Simulation summary

Calculations on MgAgAs-type TiPtGe (uniaxial strain ∥ [111]: +2%) with rMS-RPBEl yield an E_strain of 4.920 meV per atom and a longitudinal stress in uniaxial tension (+) or compression (−) of 4.705 GPa.

Calculations on cubic antiperovskite Mn3InN with HSE (remark: without LO-TO splitting) yield a highest-frequency Γ mode without LO–TO splitting of 423 cm-1.

Calculations on KNaMgTe2 (space group I-4m2) with WC (remark: without LO-TO splitting) yield a highest-frequency Γ mode without LO–TO splitting of 258 cm-1.

Calculations on LaAg2Si2 (space group I4/mmm) with HSE yield a formation energy from the elements of -0.50 eV atom⁻¹.

With r²SCAN, we obtain for CdPbSSe (space group P3m1) (in the unit cell of CdHgSSe) (remark: without LO-TO splitting) a highest-frequency Γ mode without LO–TO splitting of 320 cm-1.

With HSEsol, we obtain for LaCu2Sn3 (space group P6/mmm) a lowest optical-branch frequency at the BZ center (negative for an imaginary mode) of -35.80 cm-1.

Experimentally, unstrained ZnAl2Se4 (I-4) has a band gap of 3.52 eV (13 K, optical energy gap). Calculations on ZnAl2Se4 (space group P-42m) (uniaxial strain ∥ [110]: +0.75%) with HSE yield a calculated Eg^dir of 3.025 eV and a longitudinal stress in uniaxial tension (+) or compression (−) of 0.742 GPa.

Calculations on HfTiAg (space group P4/nmm) with HSE03 yield a calculated VBM–CBM gap of 0.00 eV.

With PET-OMat-S (machine-learned potential), we obtain for Ni7Ge (space group Fm-3m) (+2.4% biaxial strain in the (001) plane) a lowest optical-branch frequency at the BZ center (negative for an imaginary mode) of 94.72 cm-1.

Calculations on Mo2N (space group P63/mmc) with optB88-vdW yield a lowest optical-branch frequency at the BZ center (negative for an imaginary mode) of 56.38 cm-1.

With HSE, we obtain for HfTa3CN3 (space group Pm-3m) an average DOS within approximately ±0.2 eV of the Fermi level of 0.376 states/eV per atom, an isotropic shear modulus μ (Hill approximation) of 169.0 GPa, a VRH Young's modulus of 435.1 GPa, a c11 of 688.0 GPa, a c12 of 167.1 GPa and a c44 of 125.7 GPa.

Calculations on NbZr2Zn3 (space group P4/mmm) with r2SCAN+rVV10 yield a cell volume per atom of 17.4 Å3/atom.

With PET-OMat-S+D3(BJ) (machine-learned potential), we obtain for SOF2 (space group P1) a cell volume per atom of 17.6 Å3/atom.

Calculations on SrH2CdO2Cl2 (space group P3m1) with rev-vdW-DF2 (remark: doubtful) yield an orientationally averaged effective hole mass (harmonic average) of 2.755 m₀.

With GGA-PBEsol, we obtain for LaInSb2Te6 (space group Imm2) (remark: without LO-TO splitting) a highest-frequency Γ mode without LO–TO splitting of 151 cm-1.

With HSE, we obtain for antiperovskite Sr3SnO (uniaxial strain ∥ [001]: +0.8%) a calculated VBM–CBM gap of 0.18 eV.

Calculations on WMo2Ni (space group I4/mmm) with PET-OMat-S (machine-learned potential) yield an isotropic shear modulus μ (Hill approximation) of 68.69 GPa, a VRH Young's modulus of 188.0 GPa, a c11 of 285.5 GPa, a c12 of 198.8 GPa, a c13 of 223.3 GPa and a c33 of 289.1 GPa.

With GGA-PBEsol, we obtain for Mg2GeO4 (space group P-3m1) a me* of 0.37 m₀.

With GW (G₀W₀@r2SCAN), we obtain for RbScO2 (space group P63/mmc) (P = 3 GPa) a calculated Eg^dir of 6.105 eV.

Calculations on ordered PdIn0.5Al0.5 (space group P4/mmm) with r²SCAN yield a lattice constant a of 3.070 angstrom, a lattice constant c of 6.722 angstrom, a calculated density of 9.297 g/cc, a nearest-neighbor distance averaged over all atoms of 2.684 angstrom and a shortest Pd nearest-neighbor distance of 2.617 angstrom.

When unstrained ZnTe (F-43m) is measured, the thermal conductivity is 0.18 W/(cm K), or 18 W/(m K) (300 K, lattice part). When unstrained ZnTe (cubic, F-43m) is measured, the thermal conductivity is 0.18 W/(cm K) (300 K). With r²SCAN, we obtain for hexagonal ZnTe (space group P63mc) (+2.25% shear, axes [1-100] and [11-20]) an average κL at 300 K of 15.52 W m⁻¹ K⁻¹, a lattice thermal conductivity perpendicular to the c axis at 300 K of 15.72 W m⁻¹ K⁻¹, a phonon thermal conductivity along the c-axis at 300 K of 15.10 W m⁻¹ K⁻¹ and a direction-averaged lattice contribution to the thermal conductivity at 300 K with every element isotopically pure of 16.09 W m⁻¹ K⁻¹.

Calculations on Sn2Ge4SeTe5 (space group P3m1) with rev-vdW-DF2 yield an orientationally averaged effective hole mass (harmonic average) of 0.447 m₀.

Calculations on InAuI2 (space group C2/m) with TPSS yield a calculated VBM–CBM gap of 0.53 eV.

Calculations on CdHgZn4Se2Te4 (space group P2) with r²SCAN yield a highest zone-center phonon frequency of the computed cell of 200.7 cm-1.

Calculations on MnRh2Ga (space group Fm-3m) (uniaxial strain ∥ [001]: +1.5%) with HSE yield a lowest optical-branch frequency at the BZ center (negative for an imaginary mode) of 182.6 cm-1.

Calculations on Cs2SeF2Cl4 (space group I4/mmm) (uniaxial strain ∥ [110]: +2.25%) with WC yield an E_strain of 0.171 meV per atom and a longitudinal stress in uniaxial tension (+) or compression (−) of 0.275 GPa.

Calculations on InGa3P3Sb (space group R3m) with r²SCAN yield a lowest optical-branch frequency at the BZ center (negative for an imaginary mode) of 30.78 cm-1.

With EAM (force field), we obtain for Ta2TiCo9 (space group P-3m1) (biaxial ε∥ = +3%, (0001) plane) a cell volume per atom of 12.9 Å3/atom.

With HSE03, we obtain for HfPt3Zr4N2 (space group Fmmm) an average DOS within approximately ±0.2 eV of the Fermi level of 0.722 states/eV per atom.

With GGA-PBEsol, we obtain for InAl5P6 (space group C222) a lowest optical-branch frequency at the BZ center (negative for an imaginary mode) of 86.46 cm-1, a direction-averaged optical dielectric constant of 8.715, an average κL at 300 K of 26.20 W m⁻¹ K⁻¹, a direction-averaged lattice contribution to the thermal conductivity at 300 K with every element isotopically pure of 26.25 W m⁻¹ K⁻¹ and a static refractive index n(0) averaged over directions of 2.952.

With GGA-PBEsol, we obtain for ScCu4Zn (space group F-43m) an average DOS within approximately ±0.2 eV of the Fermi level of 0.511 states/eV per atom.

In the lab, unstrained ZnGeN2 (orthorhombic, Pna21) shows a band gap of 3.3 eV. With Hartree-Fock, we obtain for orthorhombic ZnGeN2 (space group Pna21) (uniaxial strain ∥ [100]: +2%) a calculated Eg^dir of 10.96 eV.